Task: estimate the WC result for NaFeF3 (Cmcm) (+2% uniaxial strain along [010]).
Answer: net magnetic moment μ 0.80 μ_B/atom

Task: estimate the DFT-r2SCAN result for Zr2NiGa (P4/mmm).
Answer: ρ 7.431 g/cm3, mean NN distance 2.811 Å, lattice parameter a 3.053 Å, lattice parameter c 7.453 Å and mean bond length between the Zr site and its 14 nearest neighbours 3.035 Å

Q: What does DFT-PBEsol give for Nb2FeIr3 (Cmmm)?
A: The longitudinal acoustic velocity (polycrystalline average) is 5.604 km/s, the shear sound speed (polycrystalline) is 3.058 km/s and the Debye temperature from elastic wave velocities is 417.4 K.

Q: What does vdW-DF2 give for SrAgAl (P-62m) (on the lattice of SrAgIn)?
A: The density of states within about 0.2 eV of the Fermi energy is 0.671 states/eV per atom.

Task: estimate the HSEsol result for Bi3SbSeTe5 (Pm) (-0.5% biaxial strain in the (001) plane).
Answer: theoretical minimum direct band gap 0.555 eV

Task: estimate the WC result for In4Ga2AlP7 (R3m).
Answer: theoretical band gap 0.75 eV

Task: estimate the DFT-PBEsol result for RbZn4As3 (P4/mmm) (-0.5% biaxial strain in the (001) plane).
Answer: lattice parameter a 4.114 Å, lattice parameter c 10.26 Å, ρ 5.470 g/cm3, mean NN distance 2.641 Å, minimum first-shell distance around As 2.485 Å and largest As–ligand distance in the first coordination shell 2.620 Å
Experimentally, unstrained RbZn4As3 (P4/mmm) has a = 4.171, c = 10.355 Å (200 K, diffraction).

Q: What does r²SCAN-L give for Ti2PdAg (Fm-3m)?
A: The volume per atom is 16.9 Å³/atom.

Q: What does DFT-r2SCAN give for Mn2Co21B6 (Fm-3m) (+1.5% biaxial strain in the (001) plane) (remark: doubtful)?
A: The volume per atom is 9.9 Å³/atom.

Q: What does DFT-r2SCAN give for Co3Mo2Al (P4/mmm)?
A: The density of states within about 0.2 eV of the Fermi energy is 0.410 states/eV per atom, the Hill-averaged shear modulus GH is 142.6 GPa, the Hill-averaged Young's modulus is 359.9 GPa, the elastic modulus C11 is 478.3 GPa, the elastic modulus C12 is 120.6 GPa and the elastic modulus C13 is 169.2 GPa.

Q: What does EAM (force field) give for TiTaMo4 (Cmmm) (remark: without LO-TO splitting)?
A: The ω_max(Γ) is 283 cm⁻¹.

Task: estimate the DFT-r2SCAN result for ordered Ga0.5In1.5NSb (Pm) (+2.4% uniaxial strain along [001]).
Answer: theoretical band gap 0.00 eV

Q: What does DFT-PBEsol give for Zr3N (P6_322) (on the lattice of Zr3O) (remark: doubtful: the average over energy may be far from the value at the Fermi level itself, and can even change the other way)?
A: The density of states within about 0.2 eV of the Fermi energy is 0.729 states/eV per atom.

Task: estimate the rVV10 result for Ca2CrO3I (P4/nmm) (on the lattice of Ca2CrO3Br).
Answer: effective mass of electrons 0.87 m_e

Task: estimate the DFT-r2SCAN result for BaPbGa4O8 (Pm).
Answer: mean bond length between the Ga site and its 4 nearest neighbours 1.848 Å

Q: What does WC give for Hf2Ti2Al3 (P6/mmm) (-1.5% uniaxial strain along [1-100])?
A: The density of states within about 0.2 eV of the Fermi energy is 0.522 states/eV per atom.

Task: estimate the DFT-r2SCAN result for CrV2WN4 (P-6m2) (P-6m2 order with 18% unlike pairs).
Answer: density of states within about 0.4 eV of the Fermi energy 0.518 states/eV per atom

Task: estimate the DFT-PBEsol result for Ga2S2Te (I4_1md) (+0.5% uniaxial strain along [100]).
Answer: volume per atom 25.2 Å³/atom

Q: What does PET-MAD-S 1.6 (machine-learned potential) give for MgLaPt2Al2 (P-3m1)?
A: The volume per atom is 19.6 Å³/atom.

Q: What does rev-vdW-DF2 give for HfTiVSe6 (Cm) (+1.5% uniaxial strain along [010])?
A: The volume per atom is 22.3 Å³/atom.

Q: What does r²SCAN+D3(BJ) give for FeN3O3Br (P6_3mc)?
A: The theoretical minimum direct band gap is 1.577 eV.

Q: What does DFT-r2SCAN give for MgZnGeO4 (Cm)?
A: The E_form is -2.06 eV/atom.

Q: What does DFT-r2SCAN give for Cr6PdGa (Pm-3)?
A: The lattice parameter a is 4.581 Å and the mean bond length between the Cr site and its 14 nearest neighbours is 2.663 Å.

Q: What does PET-OMAD-S (machine-learned potential) give for WPtNi2Al4 (R3m) (+0.75% uniaxial strain along [11-20])?
A: The volume per atom is 13.3 Å³/atom.